Calculated properties

| Formula | Symmetry | Case | experiment | Method | Remark | Result |
|---|---|---|---|---|---|---|
| Ba<sub>2</sub>V<sub>3</sub>O<sub>9</sub> | P2<sub>1</sub>, no. 4 | (001) in-plane biaxial strain of +1%, no out-of-plane cell relaxation | - | GGA-PBEsol | - | maximum spin magnetic moment on a single atom 0.713 Bohr magnetons; strain energy per atom 1.222 meV/atom; average in-plane stress (tensile positive) 1.324 GPa |
| Sr<sub>2</sub>ScTaO<sub>6</sub> | I4/m, no. 87 | - | - | GGA-PBEsol | doubtful | hole effective mass m<sub>h</sub>* harmonically averaged over directions 2.249 m_e |
| AlB2-type MgB<sub>2</sub> | P6/mmm, no. 191 | -3% [11-20] uniaxial strain | - | r²SCAN | - | density of states within about 0.2 eV of the Fermi energy 0.211 states/eV per atom; ⟨v<sub>F</sub>⟩ 8.852 10⁵ m/s; applied uniaxial stress (σ > 0 for tension) -12.73 GPa |
| 2H-WS<sub>2</sub> | P6<sub>3</sub>/mmc, no. 194 | +1.5% [11-20] uniaxial strain | unstrained WS2 (P63/mmc): smallest direct gap = 2.0 eV (300 K, A exciton transition energy, exciton binding not added) | HSE06+D3(BJ) | - | calculated lowest direct bandgap 2.156 eV |
| MgZrIrCo | F-43m, no. 216 | ε<sub>biax</sub> = -1.5% in the (110) plane | - | HSE12 | without LO-TO splitting | highest optical phonon frequency at Γ 337 cm^-1 |
| RhPtZnIn | Pmmm, no. 47 | - | - | AM05 | doubtful: it includes the strain energy of another functional's geometry | formation enthalpy -0.46 eV atom⁻¹ |
| BaSrNb2O6 | Fm-3m | - | - | r²SCAN | - | density of states within about 0.4 eV of the Fermi energy 0.250 states/eV per atom; largest normal-mode wavenumber at the simulation cell's Brillouin-zone center 716.9 cm^-1 |
| BaZn<sub>2</sub>Al<sub>3</sub> | P6/mmm, no. 191 | - | - | PET-OMAD-S (machine-learned potential) | - | formation enthalpy -0.22 eV atom⁻¹ |
| BaWSe<sub>4</sub> | I4<sub>1</sub>/a, no. 88 | - | - | r²SCAN | - | mass density 5.386 g/cm³; mean nearest-neighbour (NN) spacing 2.493 angstrom; unit-cell edge length a 6.778 angstrom; c 17.10 angstrom; mean first-shell distance ⟨R⟩ for the Se site 2.318 angstrom |
| Ba<sub>2</sub>SrNSb | P4/mmm, no. 123 | constrained to the Ba<sub>2</sub>SrNBi lattice | - | PET-MAD-S 1.6+D3(BJ) (machine-learned potential) | without LO-TO splitting | highest optical phonon frequency at Γ 144 cm^-1 |
| L12 CrPd3 | Pm-3m | -1.5% uniaxial strain along [001] | - | PBEsol+DMFT | - | highest long-lived on-site d-electron moment in the paramagnetic (PM) phase 4.276 Bohr magnetons; highest instantaneous on-site magnetic moment of the d electrons 4.373 Bohr magnetons |
| ordered In<sub>0.5</sub>Al<sub>0.5</sub>P<sub>0.5</sub>As<sub>0.5</sub> | P3m1, no. 156 | +4.5% shear, axes [1-100] and [0001] | - | HSE | - | calculated lowest direct bandgap 1.668 eV |
| φ-AgIn2 | I4/mcm | -4.5% biaxial strain in the (110) plane | unstrained AgIn2 (I4/mcm): volume = 22.17 Å³/atom (diffraction) | vdW-DF-cx | - | volume 21.1 A^3/atom |
| InSnSb | P63mc | +2.4% uniaxial strain along [0001], other dimensions held | - | HSEsol+SOC | - | density of states within about 0.2 eV of the Fermi energy 0.350 states/eV per atom; strain energy per atom 3.884 meV/atom; applied uniaxial stress (σ > 0 for tension) 1.696 GPa |
| NaGaGeO<sub>4</sub> | I-4, no. 82 | - | - | r²SCAN | - | formation enthalpy -1.97 eV atom⁻¹ |
| TiPd<sub>5</sub> | Cmmm, no. 65 | - | - | r²SCAN | - | minimum optical phonon frequency ω<sub>min</sub> at the Γ point (imaginary modes negative) 118.2 cm^-1 |
| Nb<sub>8</sub>Ni<sub>3</sub>Ru | C2/m, no. 12 | - | - | r²SCAN | - | volume 15.8 A^3/atom |
| MoCu<sub>3</sub> | Pm-3m, no. 221 | constrained to the MoZn<sub>3</sub> lattice | - | HSE | - | density of states within about 0.2 eV of the Fermi energy 0.474 states/eV per atom; spin polarization near the Fermi level -86.03 %; maximum spin magnetic moment on a single atom 2.287 Bohr magnetons |
| Y<sub>3</sub>Zn<sub>2</sub>Ga | P-3m1, no. 164 | - | - | AM05 | - | density of states within about 0.2 eV of the Fermi energy 0.894 states/eV per atom |
| ScRh<sub>2</sub>Ni | P4/mmm, no. 123 | - | - | HSE | - | volume 13.9 A^3/atom |
| V2Ru3Zn | P4/mmm | - | - | PET-OMAD-S (machine-learned potential) | without LO-TO splitting | highest optical phonon frequency at Γ 318 cm^-1 |
| AgCNS | R3m | - | AgCNS (C2/c): formation enthalpy = 88 kJ/mol, or 0.228 eV/atom (298 K) | PET-OMAD-S (machine-learned potential) | - | formation enthalpy 0.27 eV atom⁻¹ |
| Pt2Si3 | P63/mmc | - | - | rev-vdW-DF2 | - | calculated band gap E<sub>g</sub> 0.00 eV |
| SrSn<sub>2</sub> | P-3m1, no. 164 | - | - | r²SCAN | - | volume 33.1 A^3/atom |
| CdPbF<sub>6</sub> | R-3, no. 148 | ε<sub>biax</sub> = -1.5% in the (0001) plane | - | r²SCAN | - | minimum optical phonon frequency ω<sub>min</sub> at the Γ point (imaginary modes negative) 86.89 cm^-1 |
| Sr<sub>2</sub>LaNi | P4mm, no. 99 | - | - | GGA-PBEsol | - | formation enthalpy 0.01 eV atom⁻¹ |
| IrRhCdGa | F-43m, no. 216 | - | - | MS2 | doubtful: it includes the strain energy of another functional's geometry | formation enthalpy -0.24 eV atom⁻¹ |
| SrScAg<sub>2</sub> | P4/mmm, no. 123 | - | - | PET-OMAD-S (machine-learned potential) | - | c<sub>44</sub> 23.41 GPa; isotropic Poisson ratio (VRH) 0.294; longitudinal acoustic velocity (polycrystalline average) 3.619 km/s; v<sub>t</sub> (polycrystal) 1.954 km/s; θ<sub>D</sub> from elastic constants 227.3 K |
| Au<sub>2</sub>AgIn<sub>2</sub>Sn | P-4m2, no. 115 | - | - | HSE | - | calculated band gap E<sub>g</sub> 0.00 eV |
| stannite Cu<sub>2</sub>CdSnTe<sub>4</sub> | - | +1.5% [100] uniaxial strain | - | LDA | - | strain energy per atom 0.679 meV/atom; applied uniaxial stress (σ > 0 for tension) 0.556 GPa |
| HfNbC | R3m, no. 160 | - | - | r²SCAN | - | formation enthalpy -0.65 eV atom⁻¹ |
| Ba<sub>2</sub>Ag<sub>2</sub>In | Immm, no. 71 | - | - | PET-MAD-S 1.6 (machine-learned potential) | - | volume 31.6 A^3/atom |